Calculated properties

Fe4TiMnO8 [Imm2]; PBE+U; lattice constant a: 6.057 Å; lattice constant b: 6.098 Å; lattice constant c: 8.739 Å
Sb2AlAs3 [P3m1]; PBEsol; volume: 29.2 Å³/atom
Ir2Ni2GeSi3 [Pm]; PBEsol; formation energy: -0.59 eV/atom
MnPS3 [C2/m], +3% equibiaxial strain in (001); rSCAN; largest spin moment on one atom: 4.409 μB; vs experiment: unstrained MnPS3 (C2/m): ordered moment = 4.43 μB (for Mn, by neutron diffraction)
ordered Zr0.25Ti0.75O2 [P-4m2], +1.5% uniaxial deformation along [001]; PBE; volume: 12.5 Å³/atom
SiC [R-3m], +0.8% uniaxial deformation along [11-20]; GFN1-xTB (tight binding); energy relative to the unstrained cell: 0.749 meV/atom; uniaxial stress, positive in tension: 2.580 GPa
Y2InGaO6 [P-6m2], -2% biaxial strain in the (0001) plane; MACE-MPA-0 (machine-learned potential); energy relative to the unstrained cell: 7.004 meV/atom; mean in-plane stress, positive in tension: -4.225 GPa
chalcopyrite In0.5Ga0.5P, -3% equibiaxial strain in (001); PBEsol; strain normal to the (001) plane: 3.008 %
GeZrSnS6 [P3m1], on the lattice of HfZrSnS6; PBE; mean distance to the nearest neighbour: 2.580 Å; mean distance from the Ge site to its 8 nearest neighbours: 2.711 Å
LaYAl2O6 [R32], -0.5% equibiaxial strain in (0001); PBE; lowest optical phonon at the zone centre (negative if imaginary): -88.59 cm⁻¹; mean electronic relative permittivity: 4.463; long-wavelength refractive index (mean over directions): 2.112; birefringence (extraordinary less ordinary index): -0.034
VReS2Se2 [P3m1], with the lattice vectors of MoReS2Se2; PBE+D3(BJ); net magnetic moment: 0.10 μB/atom
In2GaAs2Sb [Imm2]; PET-OMat-S (machine-learned potential) (remark: without LO-TO splitting); highest zone-center phonon frequency: 231 cm-1
delta-TaN [Fm-3m]; PBE; density of states within about 0.2 eV of the Fermi level: 0.425 states/eV per atom; shear modulus (Hill average): 114.4 GPa; Young's modulus (Hill average): 307.9 GPa; elastic constant C12: 143.8 GPa; elastic constant C44: 55.97 GPa; transverse speed of sound in a polycrystal: 2.763 km/s; vs experiment: TaN (hcp): Young's modulus = 575.6 GPa
L12 ZrIr3 [Pm-3m], -0.5% biaxial strain in the (001) plane; PBE; density of states within about 0.2 eV of the Fermi level: 0.702 states/eV per atom; mean Fermi velocity: 5.034 10⁵ m/s; energy relative to the unstrained cell: 1.015 meV/atom; mean in-plane stress, positive in tension: -2.015 GPa
WSSe, sheet, +3.2% biaxial strain in its plane; PBEsol; mean electron effective mass: 0.31 m_e
InSbSe3 [R3m], +0.75% equibiaxial strain in (0001); r²SCAN+D3(BJ); hole mass (harmonic mean over directions): 0.518 m_e; energy relative to the unstrained cell: 0.949 meV/atom; mean in-plane stress, positive in tension: 0.767 GPa
HfSnSe4, atomically thin sheet; HSEsol; work function: 6.27 eV
TaSSe [P63mc]; PBE; theoretical band gap: 0.00 eV; vs experiment: TaSSe (1T, P-3m1): band gap = 0 eV (a metal, no gap)
Ba2AlTaO6 [Fm-3m]; MACE-MPA-0 (machine-learned potential); lowest optical phonon at the zone centre (negative if imaginary): 132.9 cm⁻¹
Na4Mn4PAs3 [P4mm], +1.6% equibiaxial strain in (100); LDA; largest spin moment on one atom: 3.738 μB
PtTe [R-3m]; PW91; density of states within about 0.2 eV of the Fermi level: 0.481 states/eV per atom; mean Fermi velocity: 8.263 10⁵ m/s
HfZrCN [P3m1]; PBE; volume: 12.4 Å³/atom
hexagonal BN, +1% equibiaxial strain in (0001); rev-vdW-DF2 (remark: doubtful); hole mass (harmonic mean over directions): 1.188 m_e
rock-salt AgCl [Fm-3m]; r2SCAN; volume: 21.3 Å³/atom; vs experiment: volume = 21.33 Å³/atom (diffraction)